{"compound": "HgZnSnSe2S2", "space_group": "C2", "method": "DFT (LDA)", "remark": "doubtful: it includes the strain energy of another functional's geometry", "energy of formation [eV per atom]": -0.4}
{"compound": "lead hafnium titanium sulfide Pb2HfTiS6", "space_group": "Amm2, orthorhombic", "method": "DFT-PBE", "remark": "doubtful: it includes the strain energy of another functional's geometry", "energy of formation [eV per atom]": -0.9}
{"compound": "YLiS2O8", "space_group": "Amm2", "method": "DFT (LDA)", "volume [Å³ per atom]": 11}
{"compound": "Se3Te5W4", "space_group": "Pm, monoclinic", "system": "+1.5% biaxial strain in the (001) plane", "method": "PBE+D3(BJ)", "volume [Å³ per atom]": 23}
{"compound": "CHfN2Ti2", "space_group": "I4/mmm, tetragonal", "method": "PET-MAD-S 1.6 (machine-learned potential)", "remark": "without LO-TO splitting", "top optical phonon [cm⁻¹]": 617}
{"compound": "RbVF3", "space_group": "Pm-3m", "method": "PBE+rVV10L", "net moment [μB per atom]": 0.0}
{"compound": "cubic Ba2CaO6W", "system": "+0.8% biaxial strain in the (001) plane", "method": "DFT-PBEsol", "remark": "doubtful", "hole mass (harmonic mean over directions) [m_e]": 1.678}
{"compound": "HfTa2C2Si", "space_group": "P3m1", "system": "+1.5% shear strain between [0001] and [1-100]", "method": "rev-vdW-DF2", "density of states within about 0.2 eV of the Fermi level [states/eV per atom]": 0.401}
{"compound": "Mn-Fe-Ni compound MnFe2Ni9", "space_group": "P-3m1, trigonal", "system": "+1.5% biaxial strain in the (0001) plane", "method": "SevenNet-l3i5 (machine-learned potential)", "energy relative to the unstrained cell [meV/atom]": 5.693, "mean in-plane stress, positive in tension [GPa]": 5.317}
{"compound": "PdNi6Al", "space_group": "P4/mmm", "system": "+1.6% biaxial strain in the (001) plane, other dimensions held", "method": "DFT-PBEsol", "net moment [μB per atom]": 0.3}
{"compound": "sodium tantalum niobium oxide Na2TaNbO6", "space_group": "P4/mmm, tetragonal", "method": "DFT (LDA)", "bulk modulus [GPa]": 213}
{"compound": "MgScAlO4", "space_group": "R3m", "system": "+1.5% biaxial strain in the (0001) plane, other dimensions held", "method": "DFT-PBE", "static permittivity": 15}
{"compound": "Mo3S2Te6V", "space_group": "Pmm2, orthorhombic", "system": "+1.5% biaxial strain in the (010) plane", "method": "rev-vdW-DF2", "remark": "doubtful", "energy relative to the unstrained cell [meV/atom]": 4.494}
{"compound": "3C-SiC", "space_group": "F-43m", "method": "PBE+D3", "bulk modulus [GPa]": 219, "observed": "bulk modulus 224 GPa (β (cubic))"}
{"compound": "hafnium titanium sulfide HfTiS4", "system": "sheet", "method": "DFT (r2SCAN)", "hole mass (harmonic mean over directions) [m_e]": 0.216}
{"compound": "CHf2N2Zr", "space_group": "P-3m1, trigonal", "method": "PET-OMat-S (machine-learned potential)", "volume [Å³ per atom]": 12}
{"compound": "Ba-Sr-Ga compound BaSrGa4", "space_group": "Pmmm, orthorhombic", "method": "MACE-MPA-0 (machine-learned potential)", "bulk modulus [GPa]": 36}
{"compound": "PdNi3SiGe3", "space_group": "Pm", "method": "DFT-PBEsol", "lattice constant a [Å]": 5.438, "lattice constant b [Å]": 3.407, "lattice constant c [Å]": 5.831, "density [g/cm³]": 8.122, "mean distance to the nearest neighbour [Å]": 2.344, "β of the conventional cell [°]": 90.26}
{"compound": "Co3GeNa3O8", "space_group": "P2/m, monoclinic", "method": "SevenNet-l3i5 (machine-learned potential)", "remark": "without LO-TO splitting", "top optical phonon [cm⁻¹]": 645}
{"compound": "CuAu-ordered AlGaN2", "method": "DFT-PBEsol", "energy relative to the Cm structure [meV/atom]": 9.59}
{"compound": "Ba2TiPbO6", "space_group": "P4/mmm", "method": "MACE-MPA-0 (machine-learned potential)", "remark": "without LO-TO splitting", "top optical phonon [cm⁻¹]": 643}
{"compound": "hafnium titanium molybdenum nitride Hf3Ti2MoN6", "space_group": "Pm, monoclinic", "system": "-0.8% biaxial strain in the (010) plane", "method": "optB88-vdW", "density of states within about 0.4 eV of the Fermi level [states/eV per atom]": 0.386}
{"compound": "indium aluminum arsenide In6AlAs7", "space_group": "I-4m2, tetragonal", "system": "-4.5% uniaxial strain along [110]", "method": "SevenNet-0 (machine-learned potential)", "volume [Å³ per atom]": 28}
{"compound": "GePbSTe", "space_group": "R3m, rhombohedral", "method": "revTPSS", "computed band gap [eV]": 0.5}
{"compound": "Co-Ni compound CoNi3", "space_group": "I4/mmm, tetragonal", "system": "+3% uniaxial strain along [001], other dimensions held", "method": "EAM (force field)", "energy relative to the unstrained cell [meV/atom]": 7.097, "uniaxial stress, positive in tension [GPa]": 6.662}
{"compound": "Br2Cs3H", "space_group": "P-6m2, hexagonal", "method": "PET-MAD-S 1.6 (machine-learned potential)", "bulk modulus [GPa]": 11}
{"compound": "h-BN", "system": "at 2 GPa", "method": "GW (G0W0 from LDA)", "computed band gap [eV]": 4.7, "observed": "BN (hexagonal, P63/mmc) at ambient pressure: band gap 5.9 eV (direct)"}
{"compound": "beta′-AgZn", "space_group": "Pm-3m", "system": "+2.25% uniaxial strain along [110]", "method": "r²SCAN+D3(BJ)", "density of states within about 0.2 eV of the Fermi level [states/eV per atom]": 0.233, "mean Fermi velocity [10⁵ m/s]": 14.81}
{"compound": "Mn-Co-Ni compound Mn2CoNi", "space_group": "P2/m, monoclinic", "method": "DFT-PBE", "remark": "not the ground state", "density of states within about 0.2 eV of the Fermi level [states/eV per atom]": 1.494, "mean Fermi velocity [10⁵ m/s]": 2.078, "spin polarisation near the Fermi level [%]": 12.24, "largest spin moment on one atom [μB]": 2.119}
{"compound": "ZnWO4", "space_group": "C2/c", "method": "DFT (LDA)", "remark": "doubtful: it includes the strain energy of another functional's geometry", "energy of formation [eV per atom]": -2.1, "observed": "ZnWO4 (P2/c): formation enthalpy -293 kcal/mol (298 K)"}
{"compound": "cesium manganese iodide CsMnI3", "space_group": "P63/mmc, hexagonal", "method": "DFT-PBE", "volume [Å³ per atom]": 42, "observed": "volume 40.42 Å³/atom (diffraction)"}
{"compound": "C4HfMoSi2", "space_group": "P3m1, trigonal", "system": "-3% biaxial strain in the (0001) plane, other dimensions held", "method": "DFT-PBE", "remark": "doubtful", "density of states within about 0.2 eV of the Fermi level [states/eV per atom]": 0.256}